* SiGe3 [P3m1]: CHGNet 0.3.0 (machine-learned potential) volume 23.0 Å³/atom
* PbSi5 [P3m1], +1.2% uniaxial strain along [0001]: MACE-MPA-0 (machine-learned potential) volume 23.6 Å³/atom
* Tl2Te5 [No. 87]: AM05 volume 35.1 Å³/atom
* SnSi4C3Ge2 [No. 160]: GFN1-xTB (tight binding) volume 15.6 Å³/atom
* AgSn2 [Fm-3m]: r2SCAN volume 25.5 Å³/atom
* HfZrAs3Se [P4mm], +1% biaxial strain in the (110) plane: PBE volume 19.8 Å³/atom
* HfTi5C3N3 [No. 8]: WC volume 10.1 Å³/atom
* Sn5Si7 [No. 8], +1% biaxial strain parallel to (001): GFN1-xTB (tight binding) volume 26.1 Å³/atom
* chalcopyrite silver gallium ditelluride: PBE volume 31.5 Å³/atom [measured: volume 29.51 Å³/atom (diffraction)]
* NaTiO2 [No. 160]: SevenNet-0 (machine-learned potential) volume 11.0 Å³/atom
* C54 titanium disilicide [No. 70]: PBEsol volume 13.8 Å³/atom [measured: volume 14.14 Å³/atom (diffraction)]
* SnSi2O6 [No. 5], at p = 4 GPa: rigid-ion Morse (force field) volume 12.9 Å³/atom
* Sc2TaNbO8 [No. 82], -1% biaxial strain parallel to (001): MACE-MPA-0+D3(BJ) (machine-learned potential) volume 10.9 Å³/atom
* matlockite PbFCl, -3% strain applied along the [001] axis: PBE volume 21.1 Å³/atom [measured: unstrained PbFCl (P4/nmm): volume 20.32 Å³/atom (diffraction)]
* tetragonal tungsten monoboride, +1.6% biaxial strain parallel to (001): PBEsol volume 10.5 Å³/atom [measured: unstrained WB (I41/amd): volume 10.27 Å³/atom (diffraction)]
* anatase-type tin(IV) oxide: PBEsol (remark: doubtful) volume 13.7 Å³/atom [measured: SnO2 (P42/mnm): volume 11.91 Å³/atom (diffraction)]
* Ti6Ni7Ga16 [No. 225], at p = 6 GPa: PET-OMat-S (machine-learned potential) volume 13.8 Å³/atom
* wurtzite indium mononitride [No. 186]: PET-MAD-S 1.6 (machine-learned potential) volume 15.5 Å³/atom [measured: volume 15.39 Å³/atom (diffraction)]
* Er6Ni2Sn [Immm]: PBE volume 24.6 Å³/atom
* Cu2NiO4 [No. 74]: MACE-MPA-0 (machine-learned potential) (remark: doubtful: it relaxed to a cell whose proportions differ from the given one's by over 8%) volume 10.2 Å³/atom
* W2PdNi [Pmmm]: r2SCAN volume 14.2 Å³/atom
* cubic zirconium(III) nitride: r2SCAN volume 12.1 Å³/atom [measured: volume 11.99 Å³/atom (diffraction)]
* Sc2GaN3 [No. 164], +1.2% biaxial strain parallel to (0001): LAK volume 11.2 Å³/atom
* CaCdSn2 [No. 123], +1.2% biaxial strain parallel to (001): PBE volume 26.6 Å³/atom